formula  space group  system  method  average volume per atom [Å^3/atom]  lab value
B3 AlSb  -  +2.4% (111) biaxial strain  GGA-PBEsol  30.4  unstrained AlSb (F-43m): volume = 28.86 Å³/atom (diffraction)
zincblende InP  -  -  r2SCAN meta-GGA  25.7  volume = 25.03 Å³/atom (diffraction)
ordered ZrSn0.5Si0.5O4  I-4m2  +2% (001) biaxial strain  rigid-ion Morse (force field)  12.5  -
Sc2GeSiO7  Cm  -1.6% biaxial strain in the (001) plane  PET-OMat-S (machine-learned potential)  12.1  -